DFT results

ZrTiMoPt (F-43m, #216)
functional: DFT (r2SCAN)
shear modulus G: 81.0 GPa
Young's modulus (Y): 213 GPa
Poisson's ratio: 0.31
ρ: 10.6 g cm⁻³
K: 188 GPa
Ranganathan–Ostoja-Starzewski anisotropy index: 0.20

NaTlGa2Cl8 (R-3, #148)
functional: r²SCAN+rVV10 shifted to the HSE06 gap
n_∞: 1.77
high-frequency dielectric constant ε_∞: 3.12
refractive index at 589 nm: 1.79
birefringence in the long-wavelength limit: 0.006
optical birefringence at 589 nm: 0.007
Abbe number V_d: 39

Na3YBi2Se6 (C2/m)
functional: r²SCAN shifted to the HSE06 gap + spin-orbit coupling
calculated energy difference ΔE (absorption onset minus band gap): 0.28 eV
photon energy at which the direct absorption coefficient reaches 10 μm⁻¹: 2.16 eV
linear absorption coefficient (direct transitions, 589 nm): 4.1 per μm
theoretical maximum power conversion efficiency of a 0.5 μm thick solar cell from direct absorption: 18.3 %

CrMn6SnN2 (P4/mmm, #123)
functional: DFT (r2SCAN)
compression modulus: 105 GPa

Ba2Au3Al (Pmm2, #25)
functional: DFT (r2SCAN)
calculated band-gap energy: 0.00 eV

LaNiGe3 (Cmmm, #65)
functional: DFT (r2SCAN)
5d-projected electron count per La site in the occupied bands: 2.3
band center ε_5d − E_F of occupied La states: -2.74 eV
4f-projected electron count per La site in the occupied bands: 0.2
band center ε_4f − E_F of occupied La states: -1.91 eV
3d-projected electron count per Ni site in the occupied bands: 8.9
band center ε_3d − E_F of occupied Ni states: -2.21 eV

CrSbO2F6 (P-1, #2)
functional: r²SCAN+U+rVV10
density of states effective mass for electrons: 22 m₀
electron effective density of states (Nc) at 300 K: 2.6e+21 cm⁻³
splitting between the lowest CB and the next like-spin CB: 0.00 eV
m_h* (DOS): 22 m₀
effective DOS N_v (T = 300 K): 2.6e+21 cm⁻³
E(VB) − E(VB−1) in the spin channel of the valence-band maximum: 0.04 eV

AgMn7O12 (Im-3, #204)
functional: r²SCAN+U
plasma energy ħω_p: 2.60 eV
square root of the mean-square Fermi velocity: 3.63 ×10⁵ m/s
ρ·λ: 27.6 ×10⁻¹⁶ Ω m²
charge-current spin polarization P_j: 100 %

PdPt6Cu5 (P2/m, #10)
functional: DFT (r2SCAN)
distance between the nearest platinum and copper atoms: 2.63 angstrom
distance between the nearest palladium and platinum atoms: 2.69 angstrom

platinum triiodide (C2/c, #15)
functional: hybrid DFT (HSE06)
calculated min. direct gap: 1.00 eV
calculated fundamental gap including spin–orbit effects: 0.82 eV
calculated lowest direct bandgap including spin-orbit interaction: 0.95 eV

Cs2Rb3TlF6 (C2/m, #12)
functional: hybrid DFT (HSE06)
calculated min. direct gap: 5.59 eV
calculated fundamental gap including spin–orbit effects: 5.29 eV
calculated lowest direct bandgap including spin-orbit interaction: 5.29 eV

indium bismuthide (Immm, #71)
functional: r²SCAN+rVV10
compression modulus: 51 GPa

Mg3Cu2Zn2P4 (P-3m1, #164)
functional: DFT (r2SCAN)
compression modulus: 87 GPa

ScGa3 (R-3m, #166)
functional: DFT (r2SCAN)
mean Bader atomic volume of scandium: 11.5 Å³
mean Bader atomic volume of gallium: 18.8 Å³

Y4GePS2 (P2/m, #10)
functional: DFT (r2SCAN)
calculated band-gap energy: 0.00 eV

SrZnB2O5 (C2, #5)
functional: DFT (r2SCAN)
density of states effective mass for electrons: 0.51 m₀
electron effective density of states (Nc) at 300 K: 9.2e+18 cm⁻³
CB1–CB2 separation: 1.90 eV
effective hole mass: 3.4 m₀
m_h* (DOS): 7.0 m₀
effective DOS N_v (T = 300 K): 4.7e+20 cm⁻³

Ca3Y (P-6m2, #187)
functional: DFT (r2SCAN)
max. atomic-sphere spin moment m_s: 0.27 μ_B

calcium hexafluorozirconate (Cmme, #67)
functional: DFT (r2SCAN)
magnitude of C_Q(Zr): 41.5 MHz
position of the highest-frequency peak in the zirconium NQR spectrum: 12.3 MHz

C8H8N2Br2 (C2/m)
functional: r²SCAN+rVV10 shifted to the HSE06 gap
photon energy at which the direct absorption coefficient reaches 1 μm⁻¹: 5.48 eV
calculated energy difference ΔE (absorption onset minus band gap): 0.35 eV
photon energy at which the direct absorption coefficient reaches 10 μm⁻¹: 6.02 eV
linear absorption coefficient (direct transitions, 589 nm): 0.00 per μm
theoretical maximum power conversion efficiency of a 0.5 μm thick solar cell from direct absorption: 0.0 %

Sc5Ga (Cm)
functional: DFT (r2SCAN)
ρλ product along the least favorable axis: 319 ×10⁻¹⁶ Ω m²

Y2AlGe (Amm2, #38)
functional: DFT (r2SCAN)
4p-projected electron count per Ge site in the occupied bands: 3.2
band center ε_4p − E_F of occupied Ge states: -2.56 eV

Pt6SnBi (P4/mmm, #123)
functional: DFT (r2SCAN)
compression modulus: 196 GPa

Zr2GeN (P63/mmc, #194)
functional: DFT (r2SCAN)
distance between the nearest zirconium and nitrogen atoms: 2.28 angstrom
distance between the nearest zirconium and germanium atoms: 2.85 angstrom

CuMn5O12 (C2/m, #12)
functional: r²SCAN+U+rVV10
volume: 10.4 A^3/atom

A15 Nb3Si (Pm-3n, #223)
functional: DFT (r2SCAN)
bare intraband plasma frequency ħω_p: 4.00 eV
lowest plasmon energy ħω_pl: 19.97 eV
solar-weighted absorptance of an optically thick sample: 37 %
visible light transmittance of a 10 nm film: 17 %
interband ε_2 averaged over 800–2500 nm: 51

C10H9N3 (P-1, #2)
functional: hybrid DFT (HSE06)
calculated min. direct gap: 3.52 eV
calculated fundamental gap including spin–orbit effects: 3.45 eV

KY2MnO5 (Immm, #71)
functional: r²SCAN+U
distance between the nearest manganese and oxygen atoms: 1.84 angstrom
distance between the nearest yttrium and oxygen atoms: 2.23 angstrom
distance between the nearest potassium and oxygen atoms: 2.92 angstrom

Sr2AgOsO6 (P-1, #2)
functional: DFT (r2SCAN)
net spin moment: 0.10 Bohr magnetons per atom

La2H4Po (R-3m, #166)
functional: DFT (r2SCAN)
calculated min. direct gap: 2.16 eV
calculated fundamental gap including spin–orbit effects: 1.31 eV

NbAgAu2 (P4/mmm, #123)
functional: DFT (r2SCAN)
interband contribution to ε_2 at 0.5 eV: 68
interband contribution to ε_2 at 0.75 eV: 36
interband contribution to ε_2 at 1 eV: 36
interband contribution to ε_2 at 1.25 eV: 30
interband contribution to ε_2 at 1.5 eV: 26
interband contribution to ε_2 at 2 eV: 17

C11H6Cl2FN (P-1, #2)
functional: r²SCAN+rVV10
volume: 11.3 A^3/atom
experimental value: volume 12.08 Å³/atom (296 K, diffraction)

In6Br5Cl (Immm, #71)
functional: r²SCAN+rVV10
density of states effective mass for electrons: 0.40 m₀
electron effective density of states (Nc) at 300 K: 6.3e+18 cm⁻³
CB1–CB2 separation: 0.46 eV
effective hole mass: 0.28 m₀
m_h* (DOS): 0.62 m₀
effective DOS N_v (T = 300 K): 1.2e+19 cm⁻³